Compound; Space group; System; Functional; Result; measured
C1 Na4 O4; I-42m, no. 121; -; PBE; formation energy -1.41 eV per atom; -
double perovskite Ba2NiOsO6; -; -; r2SCAN; "largest atomic moment 1.71 μB; magnetisation 0.36 T; size of the spin polarisation at Fermi level 100 %; lead of parallel spins over the best other order 22 meV per magnetic atom"; "ordered moment 2.13 μB (for Ni, 5 K, neutron powder diffraction in 45 kOe); Ba2NiOsO6 (P-3m1): saturation moment per atom 0.071 μB (powder, 5 K, SQUID isothermal magnetization)"
Nb4NiSi (niobium nickel silicide); P4/mcc, no. 124; -; PBE; formation energy -0.38 eV per atom; -
Lu-Ir compound Lu5Ir3; P6_3/mcm, no. 193; -; r2SCAN; magnetic moment 0.00 μB per atom; -
Fe-Co-Pd compound FeCo2Pd; Fm-3m, no. 225; -; r2SCAN; "largest atomic moment 3.06 μB; magnetisation 1.65 T; size of the spin polarisation at Fermi level 68 %; lead of parallel spins over the best other order 198 meV per magnetic atom"; -
O1 S1 Th1; P4/nmm, no. 129; -; r2SCAN; theoretical band gap 1.53 eV; band gap 2.22 eV (single crystal, single-crystal optical absorption)
A15 V3Ge; Pm-3n, no. 223; -; r2SCAN; "density 7.05 g/cm³; cohesive energy 4.86 eV/atom; states at Fermi level 1.31 per eV per atom"; -
alpha-KHF2; I4/mcm, no. 140; -; r2SCAN; volume 13.3 Å³ per atom; volume 13.68 Å³/atom (diffraction)
Fe2O3 (iron oxide); C2/m, no. 12; -; PBE; volume 11.0 Å³ per atom; Fe2O3 (R-3c): volume 10.06 Å³/atom (diffraction)
La-Mg-Pd compound LaMgPd2; Fm-3m, no. 225; -; PBE; "density 7.25 g/cm³; energy above competing phases 100 meV/atom; cohesive energy 3.96 eV/atom; states at Fermi level 0.54 per eV per atom"; -
Chevrel-phase PbMo6Se6S2; -; (10-11) face; learned potential, on a structure that it relaxed and DFT didn't; adsorption energy of H by a learned potential, on a structure that it relaxed and DFT didn't 0.12 eV; -
Li2AlCrO4 (lithium aluminum chromium oxide); P2/m, no. 10; double counting: following, kelvin: 600; PBEsol+DMFT at 600 K; "magnetic ions' share of the states at the poorer edge of the gap by DMFT, taken as 0 if there is no gap or a wide band sets it 80 %; mean lasting moment of the Cr atoms by DMFT 2.9 μB"; -
Cl6 F6 S2; P1, no. 1; -; r2SCAN+D4; volume 21.4 Å³ per atom; -
O6 Pd1 Si2; C2/m, no. 12; -; r2SCAN+rVV10; volume 12.1 Å³ per atom; -
Fe(OH)Cl; Cmc21; -; r2SCAN+U+rVV10; "largest atomic moment 3.46 μB; magnetisation 0.00 T; lead of parallel spins over the best other order -1 meV per magnetic atom"; -
MgNiH2 (magnesium nickel hydride); P4/mmm, no. 123; -; r2SCAN; formation energy -0.20 eV per atom; -
Ba2AgSb (barium silver antimonide); Fm-3m, no. 225; -; HSE06; theoretical least direct gap 0.90 eV; -
BaPtN; Cmcm; -; r2SCAN+rVV10; volume 22.5 Å³ per atom; -
NaMg2InTe4; I-42m; -; r2SCAN+rVV10; "density 4.09 g/cm³; energy above competing phases 26 meV/atom; cohesive energy 3.03 eV/atom"; -
Pd-Pt-Zn compound PdPtZn; Pnma, no. 62; -; PBE; volume 14.8 Å³ per atom; -
La2C (lanthanum carbide); P-3m1, no. 164; -; r2SCAN+rVV10; volume 27.3 Å³ per atom; -
K2CdPdF6 (potassium cadmium palladium fluoride); P4/mmm, no. 123; -; r2SCAN; formation energy -2.40 eV per atom; -
BaPd2P4 (barium palladium phosphide); I4/mmm, no. 139; -; r2SCAN; volume 19.9 Å³ per atom; -
Cs2AgCrI6 (cesium silver chromium iodide); P-3m1, no. 164; -; r2SCAN+rVV10; theoretical band gap 0.99 eV; -
NaCrF6; R-3; -; r2SCAN+U; "energy to give off F2 1.32 eV per molecule; mass that the first step gives off as F2 10.1 %"; -
Sc3CoAl3Si2; P-62m; -; PBE; magnetic moment 0.00 μB per atom; -
Yb5Si3C; P63/mcm; -; r2SCAN; volume 21.4 Å³ per atom; -
Rb3TaTe4 (rubidium tantalum telluride); I-43m, no. 217; -; r2SCAN+rVV10; magnetic moment 0.00 μB per atom; -
B2 O3; Fdd2, no. 43; -; r2SCAN; formation energy -2.51 eV per atom; B2 O3 (hexagonal, P3121): formation enthalpy -1273.5 kJ/mol, or -2.6398 eV/atom (298 K)
iridarsenite (IrAs2); -; -; r2SCAN+rVV10; "density 10.83 g/cm³; energy above competing phases -123 meV/atom; cohesive energy 5.13 eV/atom"; density 10.9 g/cm³ (iridarsenite, calculated from X-ray cell)
zinc-blende BP; -; -; r2SCAN+rVV10; formation energy -0.49 eV per atom; formation enthalpy -115 kJ/mol (give or take 0.024, from β-rhombohedral boron and white phosphorus, at 298 K, by fluorine combustion calorimetry)
As1 B1 O3; P1, no. 1; -; r2SCAN; volume 23.3 Å³ per atom; -